DFT results

We ran DFT (PBEsol) on Sc4AlInN6 [Cm] and found that its conduction-band effective mass is 0.27 m_e.

We ran DFT (PBE) on a neutral V(Si) center (next to 1 Si and 3 Sn) in Sn3Si5 [P-43m, no. 215] (simulation box of 32 atoms) (remark: doubtful) and found that its total spin moment per cell is 0.371 Bohr magnetons and its maximum site-projected spin moment is 0.077 Bohr magnetons.

We ran DFT (PBE) on a Mo(Zr) center (site 1 of 2) in HfZr2TiSi4 [Pm, no. 6] (1 of 8 replaced) and found that its D(E) averaged from about 0.4 eV below to about 0.4 eV above E_F is 0.388 states/eV per atom.

When the (001) surface plane of rock-salt titanium monocarbide (film 12.9 angstroms in thickness) is calculated with DFT (PBEsol), the E_vac − E_F is 4.6 eV. Experiment gives it a work function of 3.8 eV ((001) face, experiment quoted from Oshima et al.).

When a neutral Al(Sb) center in In2AlSbAs2 [P3m1, no. 156] (24-site supercell, all Δμ = 0 relative to the elemental phases) is calculated with DFT (PBEsol) (remark: doubtful), the ΔE_f is 1.1 eV.

We ran DFT (PBE) on the (110) surface plane of MgCd2ZnS2O2 [Amm2, no. 38] (film 7.0 angstroms in thickness) and found that its E_vac − E_VBM is 5.6 eV.

When a Sb(Te) center in MgZnTe2 [P-4m2, no. 115] (with 12.5% antimony) is calculated with DFT (PBEsol), the lattice parameter along the a axis is 4.367 Å, the c lattice constant is 6.413 Å, the average bond length at the dopant site (4 nearest neighbors) is 2.689 Å and the relative change in volume per atom is -0.122 %.

When a sheet of PbI2 [Cmce] (3 layers) is calculated with DFT-LDA, the electron affinity χ is 4.2 eV.

When Cd substituting for In (site 2 of 5) in In5AlP6 [Pm] (1 in 10) is calculated with DFT-LDA, the energy of substitution is 1.0 eV.

We ran PET-OMat-S (machine-learned potential) on ZrMoN2 [P-6m2, no. 187] (remark: without LO-TO splitting) and found that its ω_max(Γ) is 558 1/cm.

We ran MS2 on the (110) surface plane of Pb2SSe [P4/mmm, no. 123] (film 6.0 angstroms in thickness) and found that its electron affinity χ is 2.9 eV.

We ran MACE-MPA-0 (machine-learned potential) on Cd2HfZrO6 [R3, no. 146] and found that its modulus of rigidity (Hill average) is 35.25 GPa, its aggregate Young's modulus Y (VRH) is 96.91 GPa, its maximum zone-centre vibrational frequency of the computational cell is 643.8 1/cm, its CdZrO3–CdHfO3 mixing energy (R32 endmembers as reference) is 0.075 meV atom⁻¹, its ν (Hill average) is 0.374 and its longitudinal acoustic velocity (polycrystalline average) is 4.960 km s⁻¹.

We ran DFT (PBEsol) on CoPtCu [P3m1, no. 156] and found that its formation enthalpy is 0.0 eV per atom.

When a Zn(In) center (site 4 of 4) in In4AlP3As2 [R3m, no. 160] (with 6.25% zinc) is calculated with r2SCAN meta-GGA (remark: doubtful), the total spin moment per cell is 0.000 Bohr magnetons and the maximum site-projected spin moment is 0.000 Bohr magnetons.

We ran DFT-LDA on a two-dimensional structure of ZrSSe [P3m1, no. 156] (5-layer slab) (remark: doubtful) and found that its electron affinity χ is 5.7 eV.

When the (100) surface plane of zirconium oxide [P42/nmc, no. 137] (film 5.4 angstroms in thickness) is calculated with DFT (PBEsol), the avg. NN distance r_NN is 2.056 Å, the film thickness measured between the outermost atomic centers is 3.810 Å and the smallest interatomic separation is 2.031 Å.